Q: What does GGA-PBEsol give for ordered Mg$_{0.5}$Zn$_{0.5}$O in #187 ((0001)-plane biaxial strain: -2%)?
A: The mean atomic volume is 11 Å³/atom.

Task: estimate the vdW-DF result for ZnSiN2 in R3m (+0.75% biaxial strain in the (0001) plane).
Answer: mean atomic volume 11 Å³/atom

Task: estimate the SevenNet-0 (machine-learned potential) result for antifluorite dilithium selenide in #225 ((001)-plane biaxial strain: +0.5%).
Answer: mean atomic volume 19 Å³/atom
In experiments on unstrained Li2Se (Fm-3m), the volume is 18.05 Å³/atom (diffraction).

Task: estimate the PBE+D3(BJ) result for zinc blende ZnTe ((001)-plane biaxial strain: +0.8%).
Answer: mean atomic volume 29 Å³/atom
In the lab, unstrained ZnTe (F-43m) shows a volume of 28.22 Å³/atom (diffraction).

Q: What does PET-OMAD-S (machine-learned potential) give for WP (tungsten monophosphide) in #109?
A: The mean atomic volume is 14 Å³/atom.
Measurements on WP (Pnma) find a volume of 14.39 Å³/atom (diffraction).

Q: What does GGA-PBEsol give for LaAu2B2 in I4/mmm?
A: The mean atomic volume is 16 Å³/atom.

Task: estimate the PET-OMat-S (machine-learned potential) result for intermetallic TaRhRu$_{2}$ in #123.
Answer: mean atomic volume 15 Å³/atom

Q: What does PET-MAD-S 1.6+D3(BJ) (machine-learned potential) give for ordered In$_{0.5}$Ga$_{0.5}$N in #156 ((0001)-plane biaxial strain: -2%)?
A: The mean atomic volume is 13 Å³/atom.